Simulation summary

Al₂SeS (R3m) was studied in DD-RSH-CAM, where its calculated lowest direct bandgap equals 3.550 eV. Within HISS, Pb₅SnTe₆ (C2/m) is found to have a lowest ω_opt(Γ) (< 0 if imaginary) of -33.97 1/cm. Within LDA, MgZn₆In (P-6m2) is found to have a DOS near EF (about ±0.2 eV) of 0.327 states/eV per atom. NaCl-type scandium monosulfide was studied in PET-OMAD-S (machine-learned potential), where its K0 equals 105 GPa. Li₂InGaSe₄ (I-4) (in the Li₂InGaS₄ lattice) was studied in PBEsol, where its calculated lowest direct bandgap equals 2.182 eV. Al₅P₄As (R3m) (in the Ga₅P₄As lattice) was studied in B1WC, where its calculated lowest direct bandgap equals 3.163 eV. NbTa₃ (P4/mmm) (in the NbMo₃ lattice) was studied in LDA, where its DOS near EF (about ±0.2 eV) equals 1.172 states/eV per atom and its mean Fermi velocity ⟨vF⟩ equals 5.952 10⁵ m/s. Ca₃Mg (Pm-3m) was studied in HSE06, where its formation enthalpy equals 0.00 eV per atom. Within rev-vdW-DF2, SrPb₂Te₃ (P-3m1) is found to have a Debye temperature from elastic constants of 184.9 K. ZnGa₂Se₂S₂ (C2) was studied in HISS+SOC, where its CBM effective mass equals 0.20 m0. LiNbOsPb (F-43m) was studied in LDA, where its directionally averaged hole effective mass (harmonic mean) equals 0.476 m0, its isotropic shear modulus μ (Hill approximation) equals 59.82 GPa, its E_VRH equals 161.4 GPa, its stiffness matrix element C11 equals 233.7 GPa and its stiffness matrix element C12 equals 150.0 GPa. aluminium vanadate (Cmcm) was studied in PBEsol, where its K0 equals 114 GPa. Within PET-MAD-S 1.6+D3(BJ) (machine-learned potential), In₂Ga₂S₃Se (P3m1) (under 3 GPa pressure) (remark: without LO-TO splitting) is found to have a highest phonon wavenumber at q = 0 (without LO–TO splitting) of 346 1/cm. SrRu₂O₆ (P-31m) ([1-100], [0001] shear strain component = +2.25%) was studied in LDA (VWN), where its calculated band gap equals 0.00 eV. Experimentally, unstrained SrRu2O6 (P-31m) has a band gap of 0.4 eV (single crystal, 10 K, Ru L3 RIXS). Within r²SCAN, Sc3AlC (P63/mmc) is found to have a crystallographic density Dx of 3.088 g/cc, a mean nearest-neighbor separation of 2.408 Å, a unit-cell parameter a of 6.335 Å, a lattice parameter c of 5.380 Å and a ⟨d⟩ from the C site to its 6 NNs of 2.218 Å. Ti3Mg2 (R-3m) was studied in r²SCAN, where its atomic volume equals 18.9 Å³ per atom.